Simulation summary

RbPmF$_{4}$ (rubidium promethium fluoride) [Pnma]; r²SCAN; volume: 15.8 A^3/atom
KMnPO3F3 [P21/c]; r²SCAN+U; volume: 13.3 A^3/atom [observed: volume 13.12 Å³/atom (120 K, diffraction)]
PaSbTe [P4/nmm]; r²SCAN+rVV10; volume: 28.5 A^3/atom
MgZrCoPt [F-43m]; r²SCAN; volume: 16.3 A^3/atom
intermetallic UTc$_{2}$Cu [P4/mmm]; r²SCAN; volume: 15.4 A^3/atom
intermetallic Nb$_{2}$Fe$_{3}$Zn [R-3m]; r²SCAN; volume: 13.8 A^3/atom
intermetallic TiPdPb [F-43m]; r²SCAN; volume: 20.5 A^3/atom
Ti$_{3}$ZnO (titanium zinc oxide) [Cmcm]; r²SCAN; volume: 13.4 A^3/atom
Ba3Au3Sn8 [C2/m]; r²SCAN; volume: 29.8 A^3/atom
Ba6Sr8Ir [R-3]; r²SCAN; volume: 57.1 A^3/atom
intermetallic Mg$_{4}$NiAg [P4/mmm]; r²SCAN; volume: 17.9 A^3/atom
Mn$_{3}$Cr$_{3}$Ti$_{2}$O$_{16}$ (manganese chromium titanium oxide) [P1]; r²SCAN+U; volume: 10.6 A^3/atom
Tl2AgBrCl2 [Cmcm]; r²SCAN+rVV10; volume: 31.4 A^3/atom
AmZr2F11 [Ibam]; r²SCAN; volume: 15.4 A^3/atom
La$_{2}$Pd$_{3}$PtSb$_{4}$ (lanthanum palladium platinum antimonide) [P-4m2]; r²SCAN; volume: 23.0 A^3/atom
intermetallic LuPt$_{2}$Be [Cmcm]; r²SCAN; volume: 16.4 A^3/atom